formula; symmetry; case; method; remark; result; measured
Ca2AuAs; Fm-3m; -; r2SCAN; -; "Poisson's ratio (Hill average) 0.252; longitudinal speed of sound in a polycrystal 4.030 km/s; transverse speed of sound in a polycrystal 2.319 km/s; elastic Debye temperature 267.2 K"; -
ordered Si0.75Ge0.25; Fm-3m; -; HSE06; doubtful: the k-mesh, or the interpolation on it, may be too coarse; "density of states within about 0.2 eV of the Fermi level 0.422 states/eV per atom; mean Fermi velocity 16.69 10⁵ m/s"; -
KAlTe2; C2; -; PBEsol; -; mean electron effective mass 0.73 m_e; -
V2CPb; P63/mmc; -; PET-OMat-S (machine-learned potential); -; "shear modulus (Hill average) 55.76 GPa; Young's modulus (Hill average) 143.1 GPa; elastic constant C11 203.6 GPa; elastic constant C12 63.37 GPa; elastic constant C13 77.17 GPa; elastic constant C33 153.4 GPa"; -
V3MoS5Se3; P3m1; on the lattice of W3MoS5Se3; HISS; -; calculated band gap 0.00 eV; -
RbK2LaI6; R3; -; MS0; -; formation energy -1.74 eV/atom; -
ZnV2O6 (zinc metavanadate); C2; +1.5% biaxial strain in (100), no Poisson relaxation; PBEsol+DMFT; -; calculated band gap 2.90 eV; unstrained ZnV2O6 (C2/m): band gap = 2.09 eV (powder, diffuse reflectance)
MoZn2Al; P4/mmm; -; OFR2; -; volume 14.1 Å³/atom; -
skutterudite cobalt triantimonide; -; -; PBEsol+DMFT; -; calculated band gap 0.24 eV; band gap = 0.03 eV (skutterudite, ultraviolet photoemission spectroscopy)
EuCuCoP2; I-4m2; -; r2SCAN; -; volume 15.2 Å³/atom; -
AlNiCu; Imma; -; PBEsol; -; bulk modulus 164 GPa; -
Nb2Pd3; Immm; under uniaxial strain of -3% in the [010] direction; MACE-MPA-0 (machine-learned potential); -; lowest optical phonon at the zone centre (negative if imaginary) 79.63 cm⁻¹; -
ordered AlP0.2As0.2Sb0.6; Imm2; -; r2SCAN; -; formation energy -0.39 eV/atom; -
Ag2HfCl6; R-3; -; PET-MAD-S 1.6 (machine-learned potential); -; "elastic constant C44 6.41 GPa; Poisson's ratio (Hill average) 0.319; longitudinal speed of sound in a polycrystal 2.381 km/s; transverse speed of sound in a polycrystal 1.227 km/s; elastic Debye temperature 139.3 K"; -
ordered Mg0.2Cd0.4Zn0.4Se; Imm2; with the lattice vectors of MgCd2Zn2S5; r2SCAN; without LO-TO splitting; highest zone-center phonon frequency 379 cm-1; -
Hf3Se4Te2; P3m1; -; r²SCAN+D3(BJ); -; formation energy -1.35 eV/atom; -
cubic calcium metasilicate perovskite; -; uniaxial ε_[001] = +2%, ε_⊥ = 0; HSE06; -; lowest optical phonon at the zone centre (negative if imaginary) 205.6 cm⁻¹; -
MgHgBeS3; Imm2; -; mTASK; -; mean electron effective mass 0.35 m_e; -
BI3 (boron triiodide); P63/m; under 8 GPa; HSE06+D3; -; lowest optical phonon at the zone centre (negative if imaginary) 54.23 cm⁻¹; -
LiMgLaPd2; I-4m2; under uniaxial strain of +1.6% in the [100] direction; HSE06; without LO-TO splitting; highest zone-center phonon frequency 367 cm-1; -
AlLaZnIn2; I4mm; -; PBEsol; -; volume 22.6 Å³/atom; -
NiPtF6; R-3; -; HSEsol; -; net magnetic moment 0.25 μB/atom; saturation moment per atom = 0.136 μB (LiSbF6 type, 4.2 K, magnetization vs 1/H)
ZrFe4Au; F-43m; -; r2SCAN; without LO-TO splitting; highest zone-center phonon frequency 356 cm-1; -
Zn7S3SeTe3; R3m; -; HSE06; -; volume 24.2 Å³/atom; -